* orthorhombic Ba$_{2}$SmInSe$_{5}$ (Cmc2$_{1}$), geometry optimized at the r²SCAN+rVV10 level: DD-r²SCANH (remark: 4f levels left out) calculated VBM–CBM gap 2.39 eV
* half-Heusler TiCoSb (F$\bar{4}$3m): r²SCAN+D4 spin moment of titanium 0.00 Bohr magnetons, spin moment of cobalt 0.00 Bohr magnetons
* cubic La$_{2}$O$_{3}$ (Ia$\bar{3}$): RPBE heat of formation -3.28 eV per atom; vs expt.: La2O3 (A-type, P-3m1): formation enthalpy = -1793.7 kJ/mol, or -3.7181 eV/atom (298 K)
* hexagonal ReB$_{4}$ (P6$_{3}$/mmc): HSE06 hybrid DFT heat of formation -0.22 eV per atom
* monoclinic WAl$_{4}$ (Cm): optB86b-vdW heat of formation -0.15 eV per atom
* 2H-WSe$_{2}$ (P6$_{3}$/mmc), geometry optimized at the r²SCAN+rVV10 level: HISS calculated VBM–CBM gap 1.58 eV; vs expt.: band gap = 1.25 eV (an indirect gap, at an unstated temperature)
* orthorhombic TmFeO$_{3}$ (Pnma): DFT (PBEsol) optical permittivity ε$_{opt}$ 16.6
* hexagonal CrH: revPBE+D3 unit-cell edge length a 2.630 Å, unit cell dimension c 4.276 Å; vs expt.: a = 2.719, c = 4.433 Å (powder, 8 K, neutron diffraction)